Formula	Symmetry	System	Functional	Result	experiment
Mg2Ti3CdC2	P3m1	-	r²SCAN	formation energy per atom -0.59 eV atom⁻¹	-
marcasite-type RuSb2	-	-	HSE	theoretical Eg^dir 0.91 eV	smallest direct gap = 0.79 eV (orthorhombic marcasite-type, single crystal, along c, infrared reflectivity)
IrCoCl6	F222	(110) face, spin polarization neglected	r2SCAN+rVV10	surface energy σ 0.46 J/m^2	-
PdMoHf2	Fm-3m	(110) face	r2SCAN+rVV10	E_vac − EF 4.39 eV	-
CaCs2F4	I4/mmm	-	r2SCAN+rVV10	crystallographic density Dx 4.33 g/cm^3; energy relative to competing phases -1 meV/atom; energy of cohesion 4.59 eV atom⁻¹	-
CdPbF6	R-3	-	r²SCAN	crystallographic density Dx 5.77 g/cm^3; energy relative to competing phases -21 meV/atom; energy of cohesion 3.39 eV atom⁻¹	-
BaLiHTe	P3m1	-	r2SCAN+rVV10	formation energy per atom -1.30 eV atom⁻¹	-
Au Σ5(310) GB with B	-	-	GGA-PBE	γGB -0.051 J/m^2; W_sep 1.51 J/m^2; segregation energy of the most weakly bound solute -0.810 eV; GB expansion 0.639 Å	-
MgMoO4·H2O	Fddd	-	r²SCAN	ε_elec from r2SCAN 2.25	-
Fe2CoNi	P4/mmm	-	r²SCAN	crystallographic density Dx 8.31 g/cm^3; energy relative to competing phases 75 meV/atom; energy of cohesion 4.77 eV atom⁻¹; electronic density of states at the Fermi level N(EF) 1.07 per eV per atom	-
CaYNi4	F-43m	-	r²SCAN	largest atom-resolved magnetic moment 0.11 μB; saturation magnetization 0.04 T; magnitude of the spin polarisation of the Fermi-level density of states 28 %	-
GeTe	Pnma	-	r2SCAN+D4	formation energy per atom -0.02 eV atom⁻¹	GeTe (R3m): formation enthalpy = -33.5 kJ/mol
Tl2RbF3	C2/c	-	r2SCAN+rVV10	theoretical band gap 3.06 eV	-
D022 Pd3Ta	-	(101) face	r2SCAN+rVV10	surface energy σ 2.74 J/m^2	-
TiCrNa2N4	I-4	-	r²SCAN	net spin moment 0.00 μB/atom	-
rhombohedral BaTiO3	R3m	-	r2SCAN+rVV10	average volume per atom 12.8 Å^3/atom	volume = 12.83 Å³/atom (diffraction)